Simulation summary

Within PET-MAD-S 1.6 (machine-learned potential), TiSnO4 in I41/amd (constrained to the HfSnO4 lattice) (remark: without LO-TO splitting) is found to have a highest phonon wavenumber at q = 0 (without LO–TO splitting) of 819 cm⁻¹.
NbSiAs in P4/nmm (-3% biaxial (110) strain at constant perpendicular cell length) was studied in LDA, where its density of states within about 0.2 eV of the Fermi energy equals 0.190 states/eV per atom.
BBr3 (boron bromide) in P63/m (P = 3 GPa) was studied in HSE06+D3, where its theoretical bandgap energy equals 4.58 eV.
RbKBaSrBr6 in R3 was studied in PET-OMAD-S+D3(BJ) (machine-learned potential), where its volume per atom equals 38.3 Å^3/atom.
Within evGW0@r2SCAN, YSc2InN4 in I4/mmm (remark: doubtful: the k-points may have missed a band edge, or a crossing of bands) is found to have a theoretical bandgap energy of 1.77 eV.
Mg2Au3Sb in P-3m1 was studied in PET-MAD-S 1.6 (machine-learned potential), where its E_f equals -0.35 eV per atom.
Within PBEsol+D3, tetragonal BiOI in P4/nmm is found to have a volume per atom of 23.2 Å^3/atom. As measured, BiOI (P4/nmm) has a volume of 24.16 Å³/atom (diffraction).
β-cristobalite silicon dioxide in I-42d was studied in SCAN+rVV10, where its E_f equals -3.10 eV per atom. Experiment gives SiO2 (phase not stated) a formation enthalpy of -911 kJ/mol.
Within r2SCAN+D3(BJ)-ATM, Fr2AgGaF6 in Fm-3m (+1.5% isotropic strain within the (111) plane) is found to have a strain-induced change in total energy of 1.832 meV atom⁻¹ and a mean in-plane stress σ_∥ (positive = tensile) of 1.106 GPa.
Within GGA-PBEsol, ScAl2N3 in P3m1 (P = 4 GPa) is found to have a volume per atom of 11.4 Å^3/atom.
Within HSE06, Li4TeSeS4 in C2/m (remark: without LO-TO splitting) is found to have a highest phonon wavenumber at q = 0 (without LO–TO splitting) of 351 cm⁻¹.
Within BLYP, α-scandium is found to have a density of states within about 0.4 eV of the Fermi energy of 1.797 states/eV per atom.
MgPt2In in I4/mmm (+3% isotropic strain within the (001) plane) was studied in HSE06, where its softest optical mode frequency at q = 0 (negative if unstable) equals 64.99 cm⁻¹.
AgIn3Sb2Te2 in P-4m2 (+3% biaxial (001) strain at constant perpendicular cell length) was studied in PET-OMAD-S+D3(BJ) (machine-learned potential), where its strain-induced change in total energy equals 16.64 meV atom⁻¹ and its mean in-plane stress σ_∥ (positive = tensile) equals 2.643 GPa.
ZrTiTe4 in P2/m was studied in HSE06+D3(BJ), where its volume per atom equals 26.1 Å^3/atom.
Ta3Ru in P4/mmm was studied in GGA-PBEsol, where its phonon-limited in-plane resistivity ρ_ab at 300 K equals 6.933 uOhm cm, its c-axis electron-phonon resistivity at 300 K equals 11.05 uOhm cm, its electron-phonon interaction constant lambda equals 0.215 and its electron mean free path (EMFP) at 300 K equals 16.96 nm.
Y3Fe2Cd in P4/mmm (constrained to the Y3Fe2Zn lattice) was studied in GGA-PBEsol, where its nearest-neighbor distance averaged over all atoms equals 2.905 Å and its average nearest-neighbor distance at the 14-coordinate Cd site equals 3.269 Å.
CuSCO3F3 in R-3 was studied in LDA, where its volume per atom equals 11.6 Å^3/atom.
Within HISS, ScRhGa5 in P4/mmm is found to have a density of states within about 0.2 eV of the Fermi energy of 0.216 states/eV per atom.
Sr2OI2 in Ibam (+1% isotropic strain within the (100) plane) was studied in r²SCAN (remark: without LO-TO splitting), where its highest phonon wavenumber at q = 0 (without LO–TO splitting) equals 445 cm⁻¹.
Sr4ZnCdAs4 in Cm (on the lattice of Ca4ZnCdAs4) was studied in GGA-PBEsol (remark: doubtful), where its mean electronic dielectric constant ε_∞ equals 10.96 and its direction-averaged n(0) equals 3.311.
Within PET-OMAD-S (machine-learned potential), Ba2Ag in I4/mmm is found to have a c44 of 10.40 GPa, a ν (Hill average) of 0.232, a longitudinal sound velocity v_l (polycrystalline) of 2.338 km s⁻¹, a transverse wave speed c_T in a polycrystalline solid of 1.381 km s⁻¹ and an elastic Debye temperature θ_D of 132.3 K.
half-Heusler LiCdSb was studied in r²SCAN, where its E_f equals -0.49 eV per atom.
Nb3Pd in P4/mmm was studied in BEEF-vdW, where its Fermi velocity averaged over the Fermi surface equals 3.666 10⁵ m/s, its Drude ħω_p (rms average over x, y and z) equals 5.486 eV, its free-carrier plasma energy in the ab plane equals 5.486 eV, its Drude plasma energy ħω_p along the c axis equals 5.486 eV, its direction-averaged ρλ equals 7.979 10⁻¹⁶ Ω m² and its resistivity–mean free path product in the basal plane equals 8.036 10⁻¹⁶ Ω m².